Calculated properties

PBE+D4 run on SbSBr (antimony sulfobromide) (space group Pnma, no. 62) (remark: doubtful: it includes the strain energy of another functional's geometry) finished: E_form = -0.62 eV atom⁻¹
SevenNet-0 (machine-learned potential) run on B1 hafnium nitride finished: bulk modulus K = 280 GPa; vs expt.: bulk modulus 260 GPa
PBE+D3(BJ) run on GaNO4 (space group I-4, no. 82), Cd_Ga defect, 1 out of 4 finished: net magnetic moment of the simulation cell (spin only) = 1 μ_B, largest atomic spin magnetic moment = 0.127 μ_B
SCAN run on cubic lithium sulfide finished: cell volume per atom = 15.4 Å3/atom; vs expt.: volume 15.62 Å³/atom (diffraction)
WC run on luzonite-type InGa3As4, Cd_Ga defect, 1 out of 12 (remark: doubtful: it includes the strain energy of another functional's geometry) finished: ΔE_sub = 0.87 eV
DFT (PBEsol) run on Ga2AlAs2Sb(100) slab (space group I-4m2, no. 119), 8.4 Å thick film finished: valence band maximum below the vacuum level = 4.81 eV
DFT (PBE) run on Ga3AlN4 (space group Cm) finished: cell parameter a = 11.77 Å, unit-cell parameter b = 3.196 Å, lattice constant c = 5.532 Å, density = 5.284 g/cm^3, mean distance to the closest neighbouring atom = 1.936 Å, β angle of the conventional unit cell = 118.0 degrees
DFT (PBE) run on MgCdZnTe3 (space group Imm2, no. 44) finished: effective mass of electrons = 0.11 m_e